DFT results

α-GaAgO2, uniaxially strained by -1% along [0001] by DFT-PBEsol -> volume per atom 11.9 Å³ per atom [measured: unstrained GaAgO2 (Pna21): volume 13.59 Å³/atom (293 K, diffraction)]
AlNiGe (P4/nmm) by SG4 -> volume per atom 14.1 Å³ per atom
CaSi2 (P4332) by DFT-PBEsol -> volume per atom 21.0 Å³ per atom [measured: CaSi2 (P-3m1): volume 22.25 Å³/atom (diffraction)]
Sn2AuAg7Sb2 (Fmm2) by PET-MAD-S 1.6 (machine-learned potential) -> volume per atom 20.9 Å³ per atom
AuCaSb (P63mc), uniaxially strained by -1.2% along [1-100] by DFT-HSE06 -> volume per atom 25.1 Å³ per atom [measured: unstrained AuCaSb (P63/mmc): volume 23.85 Å³/atom (diffraction)]
Cd3MgS2Se2 (R3m) by DFT-r2SCAN -> volume per atom 26.4 Å³ per atom
TlF (P4/nmm) by r2SCAN+rVV10+SOC -> volume per atom 20.2 Å³ per atom [measured: volume 21.91 Å³/atom (diffraction)]
geikielite (MgTiO3) (R-3) by DFT-r2SCAN -> volume per atom 10.2 Å³ per atom [measured: volume 10.25 Å³/atom (diffraction)]
marcasite-type RuN2, at 9 gigapascals by DFT-PBEsol -> volume per atom 8.6 Å³ per atom
ordered Si0.5Ge0.25Sn0.25 (Fmm2) by DFT-PBEsol -> volume per atom 25.2 Å³ per atom
Cu4ScMg (F-43m), uniaxially strained by -1% along [111] by DFT (LDA) -> volume per atom 13.7 Å³ per atom
full-Heusler VGaFe2 by DFT-HSE06 -> volume per atom 11.2 Å³ per atom
ZnCa (Pm-3m) by HSE12s -> volume per atom 26.1 Å³ per atom
RhNiF6 (R-3), -1.2% biaxial strain parallel to (0001) by PET-OMat-S (machine-learned potential) -> volume per atom 12.4 Å³ per atom
AlB4N3P2 (R3m) by GFN1-xTB (tight binding) -> volume per atom 9.5 Å³ per atom
Ta2BaO6 (P-31m) by SevenNet-l3i5 (machine-learned potential) -> volume per atom 16.1 Å³ per atom
orthorhombic TaLaO4, uniaxially strained by +1% along [010] by rev-vdW-DF2 -> volume per atom 13.7 Å³ per atom [measured: unstrained TaLaO4 (Cmc21): volume 13.61 Å³/atom (diffraction)]
Al3BPAsSb2 (Amm2) by DFT-HSE06 -> volume per atom 22.7 Å³ per atom
Cd3CaO4 (Pmmm) by MACE-MPA-0 (machine-learned potential) -> volume per atom 13.7 Å³ per atom
Zn2SSe (P3m1), +1% biaxial strain in the (0001) plane by Stillinger-Weber (force field) -> volume per atom 21.7 Å³ per atom
orthorhombic AlYO3, at 9 gigapascals by DFT (LDA) -> volume per atom 9.4 Å³ per atom [measured: AlYO3 (P63/mmc) at ambient pressure: volume 12.34 Å³/atom (diffraction)]
GaBPSb (I212121) by PET-OMat-S+D3(BJ) (machine-learned potential) -> volume per atom 18.7 Å³ per atom
Al2Ga2PSbAs2 (Fmm2) by MS2 -> volume per atom 23.7 Å³ per atom
SnB (R3m) by DFT-r2SCAN -> volume per atom 16.9 Å³ per atom